First-principles data

r²SCAN+rVV10 run on GeMoS2Cl4 (#149) finished: cell volume per atom = 26.9 Å³/atom
r2SCAN run on Ba8Ac2In5SbO20 (#47) finished: cell volume per atom = 17.0 Å³/atom
r2SCAN run on Pt2Nb14N13 (#156) finished: cell volume per atom = 11.6 Å³/atom
r2SCAN run on Na7Cu3HgP4 (#1) finished: cell volume per atom = 21.5 Å³/atom
r²SCAN+rVV10 run on α-Na2S2 (#189) finished: cell volume per atom = 21.7 Å³/atom [expt.: Na2S2 (R-3m): volume 26.23 Å³/atom (diffraction)]
r2SCAN run on Ba2LuHfHO5 (#123) finished: cell volume per atom = 15.0 Å³/atom
r2SCAN run on Ti4PdZnGa10 (#123) finished: cell volume per atom = 15.1 Å³/atom
r2SCAN run on YPaAs2 (#129) finished: cell volume per atom = 24.4 Å³/atom
r2SCAN run on V6MoTc2 (#139) finished: cell volume per atom = 13.6 Å³/atom
r2SCAN run on Sr4Ru4O11 (#6) finished: cell volume per atom = 12.8 Å³/atom
r2SCAN run on Zr2Ni2Cu5 (C2/m) finished: cell volume per atom = 13.4 Å³/atom
r²SCAN+rVV10 run on NbOF3 (#63) finished: cell volume per atom = 12.8 Å³/atom
HSE06 run on TlHgF3 (#62) finished: cell volume per atom = 18.4 Å³/atom
r²SCAN+rVV10 run on Ba5Ru2O9I2 (P63mc) finished: cell volume per atom = 21.6 Å³/atom
r²SCAN+rVV10 run on UO2(SO4) (#2) finished: cell volume per atom = 14.7 Å³/atom [expt.: UO2(SO4) (P21/c): volume 15.08 Å³/atom (diffraction)]
r2SCAN run on Cu2C3S3 (P-1) finished: cell volume per atom = 14.7 Å³/atom
HSE06 run on CuBe2AlSe4 (I-4) finished: cell volume per atom = 19.3 Å³/atom
r²SCAN+rVV10 run on Mo2O3(AsO4)2 (#85) finished: cell volume per atom = 14.7 Å³/atom
r2SCAN run on MgAlBO4 (#1) finished: cell volume per atom = 8.6 Å³/atom [expt.: MgAlBO4 (Pnma): volume 8.66 Å³/atom (diffraction)]
r2SCAN run on ordered CsMg4Sb0.5As2.5 (#123) finished: cell volume per atom = 28.0 Å³/atom
r2SCAN run on Mg26ZnS27 (#216) finished: cell volume per atom = 22.6 Å³/atom
r²SCAN+rVV10 run on InSb3S6 (#36) finished: cell volume per atom = 26.1 Å³/atom
r2SCAN run on YNi2 (#191) finished: cell volume per atom = 17.1 Å³/atom [expt.: YNi2 (Fd-3m): volume 15.26 Å³/atom (diffraction)]
r2SCAN run on ordered Hg2TiTe1.5S0.5 (#164) finished: cell volume per atom = 28.4 Å³/atom
r2SCAN run on Zr3NbO (#221) finished: cell volume per atom = 18.1 Å³/atom
HSE06 run on BaTiSiO5 (#15) finished: cell volume per atom = 12.9 Å³/atom
r2SCAN run on LaNb3O9 (#19) finished: cell volume per atom = 12.2 Å³/atom
HSE06 run on GeSClF (Pna21) finished: cell volume per atom = 33.1 Å³/atom
r2SCAN run on B3PS3 (#20) finished: cell volume per atom = 13.3 Å³/atom
r2SCAN run on Ca4Mg49Al6 (P321) finished: cell volume per atom = 22.8 Å³/atom
r2SCAN run on CsTa2WTeSe3S2 (#1) finished: cell volume per atom = 28.3 Å³/atom
r2SCAN run on GaAl2CrVSiO12 (#2) finished: cell volume per atom = 11.5 Å³/atom